DFT results

r2SCAN+rVV10 predicts that α-SnSe (No. 62) has an average volume per atom of 27.2 Å3/atom. Experiment gives SnSe (Fm-3m) a volume of 27.27 Å³/atom (diffraction).
r2SCAN+rVV10 gives Cd4TeSeS2 (I-42m) an average volume per atom of 28.1 Å3/atom.
hybrid DFT (HSE06) gives palladium platinum selenide (PdPt2Se3) (No. 49) an average volume per atom of 19.7 Å3/atom.
DFT (r2SCAN) gives barium gallium oxide (BaGaO3) (No. 63) an average volume per atom of 13.8 Å3/atom.
DFT (r2SCAN) gives molybdenum nitride (Mo2N) (No. 58) (without spin polarization) an average volume per atom of 12.2 Å3/atom. As measured, Mo2N (I41/amd) has a volume of 11.76 Å³/atom (diffraction).
DFT (r2SCAN) gives Sr2AlSn3 intermetallic (No. 160) an average volume per atom of 32.4 Å3/atom.
DFT (r2SCAN) gives zinc vanadium nitride (Zn2VN3) (No. 36) an average volume per atom of 11.5 Å3/atom.
r2SCAN+rVV10 predicts that GaAlSb2 (P3m1) has an average volume per atom of 28.8 Å3/atom.
vdW-DF3-opt2 predicts that sodium platinum germanide (Na2Pt2Ge) (No. 15) has an average volume per atom of 20.6 Å3/atom.
DFT (r2SCAN) gives Ca2O (P42/mnm) an average volume per atom of 20.7 Å3/atom.
r2SCAN+U predicts that calcium cobalt oxide (CaCo2O4) (No. 59) has an average volume per atom of 10.7 Å3/atom.
DFT-PBEsol gives yttrium aluminum silicide (Y3AlSi5) (No. 189) an average volume per atom of 18.9 Å3/atom.
DFT (r2SCAN) predicts that scandium aluminum zirconium nitride (ScAlZr12N16) (No. 123) has an average volume per atom of 12.3 Å3/atom.
r2SCAN+rVV10 gives ZnAl2GeSb4 (No. 82) an average volume per atom of 28.6 Å3/atom.
DFT (r2SCAN) gives HfZr2TiPt4 intermetallic (No. 25) an average volume per atom of 18.4 Å3/atom.
DFT (r2SCAN) gives Li3MgZrNb3W4O24 (R3) an average volume per atom of 11.8 Å3/atom.
DFT (r2SCAN) gives RhTl3 (P42/mnm) an average volume per atom of 24.6 Å3/atom.
DFT (r2SCAN) predicts that MgMnNi4SnGe (No. 216) has an average volume per atom of 13.1 Å3/atom.
hybrid DFT (HSE06) gives GeSiB7As7 (Pmm2) an average volume per atom of 14.4 Å3/atom.
DFT (r2SCAN) predicts that silver lead telluride (Ag2PbTe2) (No. 164) has an average volume per atom of 28.7 Å3/atom.
DFT (r2SCAN) gives vanadium molybdenum carbide (V2Mo2C3) (No. 12) an average volume per atom of 10.8 Å3/atom.
DFT (r2SCAN) gives Ba2PtSi (Cmcm) an average volume per atom of 28.0 Å3/atom.
DFT (r2SCAN) predicts that niobium rhenium nitride (NbRe4N3) (No. 187) has an average volume per atom of 11.3 Å3/atom.
r2SCAN+rVV10 gives Ag2BeGeTe4 (No. 82) an average volume per atom of 28.2 Å3/atom.